Sb2Te3 (R-3m), 2D slab, 3 layers
functional: PBEsol+D3(BJ)
electron affinity (EA): 4.2 eV

MgCrO4 (I41/amd), (110) surface, 4.7 Å film
functional: AM05
remark: doubtful
electron affinity (EA): 5.3 eV

CaAl2Si2 (P-3m1), (11-20) face, 4.1 Å film
functional: PBEsol
electron affinity (EA): 3.7 eV

cubic GaAs, (110) face, 14.2 Å film
functional: PBE
electron affinity (EA): 4.1 eV
experimental value: electron affinity = 4.07 eV (single crystal, (110) face, photoelectric threshold minus gap)

ordered Mg0.5Hg0.5Se0.5Te0.5 (R3m), (11-20) face, 8.9 Å film
functional: PBE
electron affinity (EA): 4.0 eV

clausthalite (PbSe), (110) face, 8.8 Å film
functional: HSE06
electron affinity (EA): 3.4 eV
experimental value: PbSe (Fm-3m): electron affinity = 4.2 eV

InSb-I, (110) face, 11.6 Å film
functional: PBEsol
electron affinity (EA): 4.0 eV
experimental value: electron affinity = 4.59 eV (single crystal, (110) face, photoelectric threshold minus gap)

ZnSe, (11-20) thin film, about 8 Å thick, with S for the outermost Se
functional: LDA
electron affinity (EA): 4.0 eV

zinc-blende AlAs (F-43m), (110) surface, 10.0 Å film
functional: HSEsol
electron affinity (EA): 4.4 eV
experimental value: AlAs (F-43m): electron affinity = 3.5 eV (approximate value)

GeSb2Te4 (R3m), 2D slab, 1 layer
functional: rev-vdW-DF2
remark: doubtful
electron affinity (EA): 4.4 eV

hexagonal diamond Si (P63/mmc), (11-20) surface, 7.7 Å film, hydrogen-capped
functional: PBEsol
electron affinity (EA): 3.3 eV

HgZnSe2 (P3m1), (11-20) surface, 4.1 Å film
functional: revPBE
electron affinity (EA): 3.4 eV

monoclinic AlNbO4 (C2/m), (001) surface, 6.2 Å film
functional: PBEsol
electron affinity (EA): 3.1 eV

GeSb2Se4 (R3m), 2D slab, 1 layer
functional: r2SCAN+rVV10
remark: doubtful
electron affinity (EA): 5.6 eV

α-GeS, 2D slab, 4 layers
functional: vdW-DF
electron affinity (EA): 3.6 eV
experimental value: GeS (Pnma): electron affinity = 4.11 eV (photoemission ionisation energy minus band gap)

LiOH (P4/nmm), 2D slab, 2 layers
functional: HSE06+D4
electron affinity (EA): 0.7 eV